Ni2GeAs2TeO12 (P312) by HSE06 → volume per atom 10.7 Å³ per atom
tetragonal Al₃YS₆ (No. 130) by r2SCAN → volume per atom 22.8 Å³ per atom
tetragonal Be₂BPN₄ (No. 82) by PBEsol → volume per atom 7.2 Å³ per atom
triclinic La₃PbSb₄Se₄S₈ (No. 1) by r²SCAN+rVV10 → volume per atom 25.6 Å³ per atom
orthorhombic Al₂₅Cu₆Co₂₁Ge₂ (No. 47) by r2SCAN → volume per atom 11.8 Å³ per atom
double perovskite TaScSr₂O₆ (No. 14) by PBE0 → volume per atom 13.1 Å³ per atom
Zn8TlAl7As8S8 (R3m) by r²SCANh → volume per atom 21.7 Å³ per atom
BeSiN2 (Pmc21) by r2SCAN → volume per atom 8.3 Å³ per atom; vs measured: BeSiN2 (Pna21): volume = 8.36 Å³/atom (diffraction)
LaAgTi2O6 (R32) by r2SCAN → volume per atom 11.7 Å³ per atom
tetragonal Cr₆FeMn₅N₁₂ (No. 123) by r2SCAN → volume per atom 9.0 Å³ per atom
orthorhombic LaAsS (No. 62) by r2SCAN → volume per atom 24.3 Å³ per atom
monoclinic V₁₀Mg₁₁O₂₁ (No. 8) by r2SCAN → volume per atom 9.6 Å³ per atom
cubic Al₇Ti (No. 225) by r2SCAN → volume per atom 15.9 Å³ per atom
MgWN2 (P31) by r2SCAN → volume per atom 10.0 Å³ per atom
Pd8InB (P3m1) by PBEsol → volume per atom 14.4 Å³ per atom
triclinic Zn₄₄Ni₃₅Ca (No. 2) by r2SCAN → volume per atom 12.2 Å³ per atom
NiV2O6 (Pmma) by HSE06 → volume per atom 13.0 Å³ per atom; vs measured: NiV2O6 (P-1): volume = 10.88 Å³/atom (diffraction)
tetragonal CuPS₃ (No. 136), nonmagnetic calculation by r2SCAN → volume per atom 21.1 Å³ per atom
Cd2SbI (I-42d) by r²SCAN+rVV10 → volume per atom 37.1 Å³ per atom
orthorhombic Ge₂SiO₆ (No. 62) by r²SCAN+rVV10 → volume per atom 9.4 Å³ per atom
Cs2Ge2O3 (I213) by HSE06 → volume per atom 23.1 Å³ per atom
tetragonal Zn₃IrCa (No. 129) by r2SCAN → volume per atom 19.2 Å³ per atom
tetragonal MgLi₂SiTe₄ (No. 82) by r²SCAN+rVV10 → volume per atom 30.3 Å³ per atom
trigonal Mg₇Ca₂As₃P₃ (No. 157) by r2SCAN → volume per atom 21.7 Å³ per atom